When TmTe (space group Fm-3m) is calculated with r2SCAN+rVV10 (remark: 4f moments left out), the net spin moment is 0.00 μB/atom. When Hf7TaO16 (space group P1) is calculated with r2SCAN, the shear modulus G is 116 GPa and the Young's modulus is 297 GPa. When La4Pb3 (space group I-43d) is calculated with r2SCAN, the V/N is 35.0 Å³/atom. In the lab, La4Pb3 (I-43d) shows a volume of 33.81 Å³/atom (diffraction). When monoclinic CsCrV2O7 (space group P2/c, no. 13) is calculated with r2SCAN+rVV10, the shear modulus G is 46 GPa and the Young's modulus is 115 GPa. When hexagonal Zr2Fe3Al (space group P63/mmc, no. 194) is calculated with r2SCAN, the maximum local magnetic moment is 2.33 μ_B, the μ_0M_s is 0.00 T, the abs((N_↑ − N_↓)/(N_↑ + N_↓)) at EF is 0.00 % and the energy of the lowest non-ferromagnetic order relative to the ferromagnetic state is -14 meV per magnetic atom. When interstitial N in wurtzite GaN (space group P63mc) is calculated with the study of a defect (r2SCAN, against HSE06's band edges), the energy of formation of the defect with the Fermi energy at the gap centre, in the growth limit that favours it is 5.31 eV and the ΔEf of the interstitial (EF at mid-gap, μ of the pure element) is 4.28 eV. When tetragonal Dy4HgSe2 (space group I4/mmm, no. 139) is calculated with r2SCAN+rVV10, the shear modulus G is 39 GPa and the Young's modulus is 99 GPa. When Mg(IO3)2 (space group P21) is calculated with a hybrid's calculation of manganese's light (HSE06 ΔSCF on r2SCAN+U's structure, scaled to measurement), the emission energy Eem of Mn²⁺ is 1.831 eV. When monoclinic Bi2Si2O7 (space group C2/m, no. 12) is calculated with HSE06, the calculated minimum vertical gap between the valence and conduction bands is 3.54 eV. When Mo15Os (space group Pm-3m) is calculated with r2SCAN, the net spin moment is 0.00 μB/atom. When monoclinic Ga4SnO8 (space group C2/m, no. 12) is calculated with an optimally tuned hybrid with spin-orbit coupling, the calculated band-gap energy is 5.03 eV. When rhombohedral Sc2SbTe(10-14) surface (space group R-3m, no. 166) (slab: large) is calculated with RPBE, the DFT-RPBE adsorption energy E_ads of H is 0.287 eV, the CO adsorption energy (RPBE) is -0.67 eV and the ΔE(*H) − ΔE(*CO) (GGA-RPBE) is 0.95 eV. We ran r2SCAN on orthorhombic CsNdCuTe3(131) surface (space group Cmcm, no. 63) and found that its vacuum work function is 4.10 eV. When monoclinic SrMg11Pt(110) surface (space group C2/m, no. 12) is calculated with r2SCAN, the E_surf is 0.71 J/m². When the (110) surface of Co2MnGe (space group Fm-3m) (slab: large) is calculated with r2SCAN, the ΔE_O* (r2SCAN) is -0.84 eV. When monoclinic Cu7Sb (space group P21/m, no. 11) is calculated with r2SCAN, the net spin moment is 0.00 μB/atom.